{"formula": "Rb2PdF3Cl", "sg": "Amm2", "case": "on the lattice of K2PdF3Cl", "xc": "DFT (PBEsol)", "ε(0)": 4.8}
{"formula": "Ca2 Cr1 Mo1 O8", "sg": "#119", "xc": "DFT (PBEsol)", "ε(0)": 8.8}
{"formula": "Te1 Zn1", "sg": "#136", "experiment": "Te1 Zn1 (F-43m): static permittivity = 10.1", "xc": "r2SCAN meta-GGA", "ε(0)": 9.9}
{"formula": "Na3Li3TePo2", "sg": "Imm2", "xc": "r2SCAN meta-GGA", "ε(0)": 8.6}